When unstrained Ba2ScTaO6 (Fm-3m) is measured, the band gap is 4.66 eV (powder, diffuse reflectance).
Task: estimate the DFT (PBE) result for Ba2ScTaO6 (space group Pmm2) (ε_[100] = +3%, uniaxial).
Answer: theoretical minimum direct energy gap 1.341 eV

Experiment gives TiO2 (I41/amd) a smallest direct gap of 3.5 eV (anatase).
Q: What does DFT-LDA give for anatase TiO2 (space group I41/amd)?
A: The theoretical minimum direct energy gap is 2.416 eV.

Q: What does rSCAN give for SnHfO4 (space group Cmmm) (same cell size and shape as SnGeO4)?
A: The theoretical minimum direct energy gap is 4.072 eV.

Task: estimate the DFT (PBE) result for SiGe (space group R-3m).
Answer: theoretical minimum direct energy gap 0.397 eV